Calculated properties

ScZrOs2 (No. 225) by phonons alone in PBEsol, at 300 K, with spin-orbit coupling → phonon contribution to the electrical resistivity at 300 K, including spin-orbit effects 8.50 uOhm cm, electron mean free path λ at 300 K (with SOC) 15.3 nm
Sm2Si2O7 (samarium disilicate) (No. 14), (001) surface by r2SCAN → surface formation energy 0.93 J/m²
Lu2ZrO5 (No. 63) by r2SCAN → bulk modulus B 159 GPa
Ba2N (dibarium nitride) (No. 166) by r2SCAN → mean atomic volume 35.6 Å³ per atom [measured: volume = 35.03 Å³/atom (293 K, diffraction)]
MAX-phase Ti2GeC by r2SCAN, at 300 K with vibrations → phonon-corrected volume V at 300 K from the r2SCAN meta-GGA 13.44 Å³ per atom
CdAlSbS (R3m) by Meep, on r2SCAN+rVV10 with the gap of HSE06 → metalens zone efficiency at 633 nm 65.4 %
Ba3Mo2O7 (I4/mmm) by HSE06 → theoretical band gap 1.42 eV
LiCa4In3 (R-3m) by phonons alone in r2SCAN, at 300 K → electron λ_mfp (300 K, r2SCAN) 6.0 nm